Simulation summary

## scheelite-type ScVO₄, +1.5% (001) biaxial strain
r2SCANh results
volume: 11 Å³/atom
observed: unstrained ScVO4 (I41/amd): volume = 11.72 Å³/atom (diffraction)